Calculated properties

At the r2SCAN level, CGaTa$_{2}$ MAX phase (+1.2% (0001) biaxial strain) shows a density of states N(E) averaged over approximately E$_{F}$ ± 0.2 eV of 0.384 states/eV per atom, an energy difference ΔE with respect to the unstrained lattice of 3.894 meV per atom and an average in-plane stress (σ$_{xx}$ + σ$_{yy}$)/2 (tensile > 0) of 3.486 GPa.
According to HSE06, Er2Ni2Al (Immm) has a density of states N(E) averaged over approximately E$_{F}$ ± 0.2 eV of 0.462 states/eV per atom, a degree of spin polarisation around E$_{F}$ of -0.18 % and a maximum local spin moment of 3.027 μB.
At the PBEsol level, Hf5Pt3 (P-4m2) (+3% uniaxial strain along [001]) shows a density of states N(E) averaged over approximately E$_{F}$ ± 0.2 eV of 0.722 states/eV per atom, an energy difference ΔE with respect to the unstrained lattice of 14.65 meV per atom and a uniaxial stress (tension positive) of 8.157 GPa.
At the BEEF-vdW level, Ir$_{5}$Ni (P4/mmm) (-2% (110) biaxial strain) shows a density of states N(E) averaged over approximately E$_{F}$ ± 0.2 eV of 1.077 states/eV per atom, an energy difference ΔE with respect to the unstrained lattice of 19.59 meV per atom and an average in-plane stress (σ$_{xx}$ + σ$_{yy}$)/2 (tensile > 0) of -11.48 GPa.
At the r2SCAN+SOC level, MoIr (P-6m2) shows a density of states N(E) averaged over approximately E$_{F}$ ± 0.2 eV of 0.741 states/eV per atom and an average band velocity magnitude at E$_{F}$ of 5.893 10⁵ m/s.
At the r2SCAN level, B$_{2}$Mn$_{2}$Rh (Cmmm) shows a density of states N(E) averaged over approximately E$_{F}$ ± 0.2 eV of 0.370 states/eV per atom, a degree of spin polarisation around E$_{F}$ of 23.76 % and a maximum local spin moment of 3.098 μB.
At the TM level, GeHf$_{2}$N (P6$_{3}$/mmc) (in the unit cell of Ti$_{2}$GeN) shows a density of states N(E) averaged over approximately E$_{F}$ ± 0.2 eV of 0.284 states/eV per atom.
At the SG4 level, As$_{2}$SiZn (R3m) (+2% (11-20) biaxial strain, out-of-plane dimension fixed) shows a density of states N(E) averaged over approximately E$_{F}$ ± 0.2 eV of 0.160 states/eV per atom, an average band velocity magnitude at E$_{F}$ of 4.326 10⁵ m/s, an energy difference ΔE with respect to the unstrained lattice of 8.026 meV per atom and an average in-plane stress (σ$_{xx}$ + σ$_{yy}$)/2 (tensile > 0) of 2.897 GPa.
According to r2SCAN+SOC, Al$_{3}$AuSc$_{2}$ (Pmm2) has a density of states N(E) averaged over approximately E$_{F}$ ± 0.2 eV of 0.528 states/eV per atom.
According to PBEsol, VS (Cm) (on the lattice of NbS) (remark: doubtful) has a density of states N(E) averaged over approximately E$_{F}$ ± 0.2 eV of 0.685 states/eV per atom, an average band velocity magnitude at E$_{F}$ of 1.406 10⁵ m/s and a maximum local spin moment of 0.636 μB.
According to PBEsol, Mo$_{2}$P$_{4}$TaZr (Amm2) has a density of states N(E) averaged over approximately E$_{F}$ ± 0.2 eV of 0.313 states/eV per atom, a G$_{Hill}$ of 122.4 GPa, a modulus of elasticity (Hill average) of 305.2 GPa, a ν (Hill average) of 0.247, a longitudinal acoustic velocity (polycrystalline average) of 6.772 km/s and a v$_{t}$ (polycrystal) of 3.925 km/s.
According to r2SCAN, SiTa (Pnma) (+1% strain along [001], no Poisson relaxation) has a density of states N(E) averaged over approximately E$_{F}$ ± 0.2 eV of 0.468 states/eV per atom, an energy difference ΔE with respect to the unstrained lattice of 2.052 meV per atom and a uniaxial stress (tension positive) of 4.243 GPa.
According to PBEsol, GaNiTi (P-62m) (-0.5% (10-10) biaxial strain) has a density of states N(E) averaged over approximately E$_{F}$ ± 0.2 eV of 0.665 states/eV per atom, an energy difference ΔE with respect to the unstrained lattice of 0.560 meV per atom and an average in-plane stress (σ$_{xx}$ + σ$_{yy}$)/2 (tensile > 0) of -1.418 GPa.
Measurements on unstrained Co2MnSn (L2_1, Fm-3m) find an ordered moment of 3.6 μB (for Mn). At the r2SCAN+rVV10 level, Heusler Co$_{2}$MnSn (uniaxial strain ∥ [110]: -1.5%) shows a density of states N(E) averaged over approximately E$_{F}$ ± 0.2 eV of 0.398 states/eV per atom, an average band velocity magnitude at E$_{F}$ of 5.113 10⁵ m/s, a degree of spin polarisation around E$_{F}$ of 28.41 %, a maximum local spin moment of 3.423 μB, an energy difference ΔE with respect to the unstrained lattice of 2.293 meV per atom and a uniaxial stress (tension positive) of -3.796 GPa.
According to r2SCAN+rVV10, HfWS2Se2 (C2/m) (on the lattice of HfTiS2Se2) has a density of states N(E) averaged over approximately E$_{F}$ ± 0.2 eV of 0.641 states/eV per atom.
At the r2SCAN level, L11 PtCu (R-3m) shows a density of states N(E) averaged over approximately E$_{F}$ ± 0.2 eV of 0.393 states/eV per atom and an average band velocity magnitude at E$_{F}$ of 7.969 10⁵ m/s.
At the OFR2 level, AuMg$_{3}$Rh$_{2}$ (Cmmm) shows a density of states N(E) averaged over approximately E$_{F}$ ± 0.2 eV of 0.247 states/eV per atom.
Measurements on FePt (P4/mmm) find an ordered moment of 2.8 μB (for Fe, by neutron diffraction, on a bulk sample). According to PBEsol, L10 FePt (P4/mmm) has a density of states N(E) averaged over approximately E$_{F}$ ± 0.2 eV of 0.634 states/eV per atom, an average band velocity magnitude at E$_{F}$ of 5.078 10⁵ m/s, a degree of spin polarisation around E$_{F}$ of -34.97 % and a maximum local spin moment of 2.882 μB.
At the rVV10 level, TaTe$_{2}$ (P6$_{3}$/mmc) (in the unit cell of VTe$_{2}$) shows a density of states N(E) averaged over approximately E$_{F}$ ± 0.2 eV of 0.828 states/eV per atom.
According to optB86b-vdW, Al$_{3}$PtSi$_{2}$Zr$_{3}$ (P-62m) has a density of states N(E) averaged over approximately E$_{F}$ ± 0.2 eV of 0.831 states/eV per atom.
At the PBEsol level, NbPd$_{2}$ (Cmcm) shows a density of states N(E) averaged over approximately E$_{F}$ ± 0.2 eV of 0.833 states/eV per atom, an orientationally averaged unscreened plasma frequency of 4.005 eV and a directionally averaged resistivity–mean free path product of 11.47 10⁻¹⁶ Ω m².
At the LDA level, TiMoNiAu (P4mm) shows a density of states N(E) averaged over approximately E$_{F}$ ± 0.2 eV of 1.232 states/eV per atom and an average band velocity magnitude at E$_{F}$ of 1.883 10⁵ m/s.
According to HSE06, Al$_{3}$Co$_{2}$Ta (Cmmm) has a density of states N(E) averaged over approximately E$_{F}$ ± 0.2 eV of 0.450 states/eV per atom.
According to BEEF-vdW, RuNbCN (Amm2) (on the lattice of RuMoCN) (remark: doubtful: the average over energy may be far from the value at the Fermi level itself, and can even change the other way) has a density of states N(E) averaged over approximately E$_{F}$ ± 0.2 eV of 0.489 states/eV per atom.